formula  symmetry  case  functional  remark  result  experiment
NiRuSi4  R-3m  at 6 GPa  DFT (PBE)  -  theoretical band gap 0.00 eV  -
tetragonal tungsten disilicide  -  under uniaxial strain of -2% in the [001] direction  DFT (PBEsol)  -  avg. transverse strain εT 0.362 %  -
gray selenium (Se)  -  -  revPBE+D3(BJ)  -  Voigt–Reuss–Hill shear modulus 24.66 GPa; Young's modulus (Voigt–Reuss–Hill average) 59.80 GPa; C11 48.73 GPa; C12 10.51 GPa; C13 32.64 GPa  shear modulus 9 GPa, Young's modulus 24 GPa, C11 18.7 GPa (hexagonal, single crystal, 300 K), C12 6.6 GPa (single crystal), C13 20.2 GPa (at room temperature, on a single crystal)
ordered Hg0.5Zn0.5S  P3m1  -  DFT-LDA  -  mh* (harmonic average over directions) 0.145 m₀; Voigt–Reuss–Hill shear modulus 23.57 GPa; Young's modulus (Voigt–Reuss–Hill average) 63.79 GPa; C11 97.78 GPa; C12 55.55 GPa  -
Co2Ni2Pt  R3m  biaxially strained by +3.6% in the (11-20) plane, cell otherwise fixed  DFT (PBEsol)  -  electronic density of states near the Fermi level (within about 0.2 eV) 1.322 states/eV per atom; electron spin polarization in an energy window around EF -73.34 %; maximum local spin moment 1.838 μ_B; strain energy 48.02 meV atom⁻¹; mean in-plane stress (negative in compression) 16.59 GPa  -
Bi3GeSbTe7  P3m1  -  r2SCAN+rVV10  -  mh* (harmonic average over directions) 0.154 m₀  -
Ta2HfSi6  C222  -  DFT (PBEsol)  -  theoretical density 8.868 g/cc; mean nearest-neighbour distance 2.587 angstrom; lattice parameter along the a axis 4.821 angstrom; unit cell dimension b 8.298 angstrom; unit cell dimension c 6.637 angstrom; mean bond length between the Hf site and its 10 nearest neighbours 2.724 angstrom  -
HfO4Sn  P-4m2  -  DFT-LDA  -  mh* (harmonic average over directions) 1.820 m₀  -
hexagonal lanthana  P-3m1  under uniaxial strain of +2% in the [1-100] direction  DFT (PBEsol)  doubtful  mh* (harmonic average over directions) 1.454 m₀  -
Cu2GaInO4  P-3m1  -  DFT (PBEsol)  -  lattice parameter along the a axis 3.138 angstrom; unit cell dimension c 11.54 angstrom; theoretical density 6.338 g/cc; mean nearest-neighbour distance 1.899 angstrom; shortest center-to-vertex distance in the O coordination polyhedron 1.833 angstrom; largest O–ligand distance in the first coordination shell 2.047 angstrom  -
MoReS8W2  Pm  -  rev-vdW-DF2  -  mean atomic volume 18.4 Å3/atom  -
SZO (SrZrO3)  Amm2  -  DFT (PBEsol)  -  theoretical minimum direct band gap 3.681 eV  -
CoLi6Sb2  P-62m  -  PET-OMat-S (machine-learned potential)  -  mean atomic volume 17.9 Å3/atom  -
AsGa5N2P2  R3m  uniaxially strained by +2% along [0001], zero transverse strain  DFT (PBE)  -  electronic density of states near the Fermi level (within about 0.2 eV) 0.059 states/eV per atom; strain energy 3.995 meV atom⁻¹; uniaxial stress (+ tensile, − compressive) 3.688 GPa  -
cubic perovskite PbMoO3  Pm-3m  -  DFT (PBE)  -  theoretical density 8.991 g/cc; mean nearest-neighbour distance 2.175 angstrom; lattice parameter along the a axis 4.018 angstrom; mean bond length between the Pb site and its 12 nearest neighbours 2.841 angstrom  a = 3.999 Å (neutron powder diffraction at room temperature)
LuFeAl2O6  P4/mmm  at 2.5 GPa  DFT (PBEsol)  -  electronic density of states near the Fermi level (within about 0.2 eV) 0.176 states/eV per atom; electron spin polarization in an energy window around EF -71.74 %; maximum local spin moment 3.737 μ_B  -
AlBP2  P-3m1  at 1.5 GPa  PBE+D3(BJ)  -  mean atomic volume 14.1 Å3/atom  -
α-cobalt iodide  P-3m1  -  r2SCAN+rVV10  not the ground state  theoretical band gap 0.94 eV  -
HfN8Si5  Pm  -  GFN1-xTB (tight binding)  -  bulk modulus K 163 GPa  -
MoSe3TeW  -  nanosheet  HSE06 hybrid DFT  doubtful  electron affinity 3.83 eV  -
O6PbSr2Ti  P4mm  under uniaxial strain of +1% in the [100] direction  DFT (PBEsol)  -  electron effective mass 0.29 m₀  -
gallium(II) sulfide (GaS)  P63/mmc  relaxed from the NiAs structure type  DFT-LDA  -  mean atomic volume 17.2 Å3/atom  -
MnTe2Zn  Cm  same cell size and shape as CdMnTe2  HSE06 hybrid DFT  -  net magnetic moment μ 0.00 μ_B/atom  -
InCu3O2  R-3m  +0.8% biaxial strain in the (0001) plane  PET-OMAD-S (machine-learned potential)  -  mean atomic volume 15.4 Å3/atom  -